GGA-PBEsol run on Ti₃NbAl₂C₂ (P3m1, #156), (112̄0)-oriented surface, t_film = 7.7 Å (remark: doubtful: it includes the strain energy of another functional's geometry) finished: γ_surf = 2.83 J/m²
PET-OMAD-S (machine-learned potential) run on PdAu₃ (I4/mmm, #139), (100)-oriented surface, t_film = 4.1 Å finished: γ_surf = 1.44 J/m²
LDA run on CrCl₃ (P3₂12, #153), neutral vacancy on the Cl sublattice (VCl) (site 2 of 3), Cl-rich limit, 24-atom supercell (remark: doubtful: it includes the strain energy of another functional's geometry) finished: defect formation enthalpy ΔHf = 2.99 eV
LDA run on ordered Zr₀.₅Ti₀.₅Se₂, Cl on the Se site (ClSe) (next to 2 Ti and 1 Zr) in a sheet, on 1 of 24 sublattice sites finished: work function Φ = 5.52 eV
PW91 run on Ba3SrNb2O9 (P-3m1) finished: mean atomic volume = 16.1 Å³ per atom; vs measured: Ba3SrNb2O9 (P63/mmc): volume = 16.33 Å³/atom (diffraction)
HSE06@PBE run on ordered W₀.₅Mo₀.₅Te₁.₅Se₀.₅, two-dimensional crystal (remark: doubtful) finished: CBM depth below vacuum = 3.37 eV
r²SCAN+rVV10 run on inverse perovskite Ca₃SnO finished: theoretical HOMO-LUMO gap = 0.060 eV
rev-vdW-DF2 run on WSSe (Cm, #8), two-dimensional crystal, 1L nanosheet finished: orientationally averaged effective hole mass (harmonic average) = 0.441 m0
SCAN run on Ga₂AlP₃ (Imm2, #44), (100)-oriented surface, t_film = 3.9 Å (remark: doubtful: it includes the strain energy of another functional's geometry) finished: γ_surf = 0.77 J/m²
PBE+D3(BJ) run on ordered PtS₀.₄Se₁.₆ (C2/m, #12) finished: avg. interlayer spacing = 4.824 Å
GGA-PBEsol run on zinc-blende CdSe (F4̄3m, #216), (110)-oriented surface, t_film = 6.4 Å finished: CBM depth below vacuum = 4.15 eV; vs measured: CdSe (P63mc): electron affinity = 4.95 eV (approximate value)
GGA-PBE run on L12 TiCo₃, (111)-oriented surface, t_film = 6.1 Å (remark: doubtful) finished: work function Φ = 4.43 eV
GGA-PBEsol run on Th₂Ni₁₇ (P6₃/mmc, #194), neutral vacancy on the Th sublattice (VTh) (18-fold site), Th-rich limit, 38-atom supercell finished: defect formation enthalpy ΔHf = 6.38 eV
vdW-DF2 run on Au₃AgIn (P3m1, #156), neutral vacancy on the Au sublattice (VAu) (next to 3 Ag, 6 Au and 2 In), 30-atom cell, chemical potentials of the pure elements (remark: doubtful: it includes the strain energy of another functional's geometry) finished: defect formation enthalpy ΔHf = -1.96 eV
GGA-PBE run on ordered Ga₀.₅Al₀.₅Sb (R3m, #160) finished: unit-cell parameter a = 4.403 Å, lattice parameter c = 21.55 Å
GGA-PBE run on CuPt-type GaAs₀.₅Sb₀.₅, (112̄0)-oriented surface, t_film = 6.4 Å finished: CBM depth below vacuum = 4.61 eV
GGA-PBEsol run on KNa2AsO4 (I-42m), Sn substituting for As, 1 in 4 finished: theoretical width of the largest electronic gap close to EF = 3.237 eV, theoretical HOMO-LUMO gap = 0.000 eV
optB86b-vdW run on Cr (Im-3m), neutral Cr vacancy, 32-atom cell, from the pure elements (remark: doubtful: it includes the strain energy of another functional's geometry) finished: defect formation enthalpy ΔHf = 2.86 eV; vs measured: Cr (Im-3m): vacancy formation energy = 2 eV (give or take 0.2, from 296 to 2,049 K, by positron annihilation)
GGA-PBEsol run on AlSb, thin (110)-oriented layer, about 8 Å thick, with bismuth in place of the outermost antimony finished: average distance from each atom to its closest neighbor = 2.790 Å, thickness excluding van der Waals radii = 7.498 Å, first-neighbor distance from a substitutional site to the film's host atoms = 2.856 Å
GGA-PBE run on rock-salt TiN, (001)-oriented surface, t_film = 8.5 Å finished: γ_surf = 1.30 J/m²
GGA-PBE run on ordered In₀.₄Ga₀.₆Sb (Cm, #8), neutral vacancy on the Ga sublattice (VGa) (site 2 of 3), simulation box of 30 atoms (remark: doubtful: the moment doesn't fit the electron count, so bands are partly filled on this k-mesh) finished: theoretical HOMO-LUMO gap = 0.000 eV
GGA-PBE run on stishovite (SiO₂), (110)-oriented surface, t_film = 11.9 Å finished: ionization potential = 7.84 eV; vs measured: SiO2 (amorphous): ionisation energy = 9.4 eV
MACE-MPA-0 (machine-learned potential) run on ZnSnO₃ (C2/m, #12), (001)-oriented surface, t_film = 11.6 Å finished: γ_surf = 0.61 J/m²
GGA-PBEsol run on CuZn₂AlSe₄ (I4̄2m, #121), Pb on the Al site (PbAl), on 1 of 4 sublattice sites (remark: doubtful: it includes the strain energy of another functional's geometry) finished: substitution energy E_sub = 2.16 eV